In the lab, Pd (Fm-3m) shows a plasma energy of 5.46 eV (Drude fit by eye to infrared optical constants).
Q: What does r²SCAN+rVV10 give for Pd in Fm-3m, #225?
A: The density of states N(E) averaged over approximately E_F ± 0.2 eV is 2.053 states/eV per atom, the mean Fermi velocity ⟨v_F⟩ is 2.923 10⁵ m/s, the unscreened plasma energy averaged over polarisation directions is 7.364 eV and the direction-averaged ρλ is 4.393 10⁻¹⁶ Ω m².

As measured, unstrained C (diamond, Fd-3m) has a static permittivity of 5.5.
Q: What does DFT (PBE) give for diamond (C) (+1% biaxial (001) strain at constant perpendicular cell length)?
A: The static dielectric constant is 5.9.

Q: What does PET-OMat-S (machine-learned potential) give for Ti₂Nb₃VN₆ in P3m1, #156 (under biaxial strain of +1% in the (0001) plane)?
A: The V/N is 10.2 Å3/atom.

Q: What does r²SCAN+rVV10 give for BN in P-6m2, #187 (under biaxial strain of +2% in the (0001) plane) (remark: doubtful: the k-points may have missed a band edge, or a crossing of bands)?
A: The electron effective mass is 0.76 m_e.

Task: estimate the mBJ result for BaSrZrSnO₆ in P4/mmm, #123.
Answer: calculated E_g (direct) 3.839 eV

Task: estimate the r2SCAN meta-GGA result for ordered Mg₂Hf₀.₅Ti₀.₅O₄ in P222₁, #17 (remark: doubtful).
Answer: m_h* (harmonic average over directions) 1.420 m_e

Measurements on unstrained AlTaO4 (C2/m) find a volume of 11.73 Å³/atom (diffraction).
Q: What does SevenNet-0 (machine-learned potential) give for AlTaO₄ in C2/c, #15 (under biaxial strain of +1.5% in the (001) plane)?
A: The V/N is 9.8 Å3/atom.

Q: What does revPBE+D3(BJ) give for SrGa₂As₂ in P2₁/c, #14?
A: The calculated E_g (direct) is 1.282 eV.

Task: estimate the DFT-LDA result for LiSbSe2 in Cm (remark: doubtful: the gap is so narrow that the bands may be crossed or inverted).
Answer: calculated E_g (direct) 0.075 eV

Task: estimate the DFT (PBEsol) result for ordered Mg₀.₂Hg₀.₆Zn₀.₂Te in Imm2, #44.
Answer: unit cell dimension a 4.543 Å, b lattice parameter 4.544 Å, c lattice constant 31.92 Å, mass density 6.701 g/cm³, ⟨d_NN⟩ 2.758 Å and minimum first-shell coordination distance d_min of Zn 2.667 Å

Task: estimate the PET-OMAD-S (machine-learned potential) result for Ta3NiSi4 in Pm.
Answer: V/N 14.3 Å3/atom

Q: What does PBE+D3(BJ) give for InSbSe2Te in R3m?
A: The V/N is 27.4 Å3/atom.

Task: estimate the SCAN result for SrZrSe₃ in P6₃/mmc, #194 (remark: doubtful).
Answer: density of states N(E) averaged over approximately E_F ± 0.2 eV 0.095 states/eV per atom

Q: What does HSE06@PBE give for Ga₅AlP₆ in P3m1, #156?
A: The calculated E_gap is 2.14 eV.

Q: What does PET-OMAD-S (machine-learned potential) give for Zr₃TeSe₃S₂ in R3, #146?
A: The V/N is 25.0 Å3/atom.

Task: estimate the HSE03 result for LuScO₃ in Pnma, #62.
Answer: calculated E_gap 6.05 eV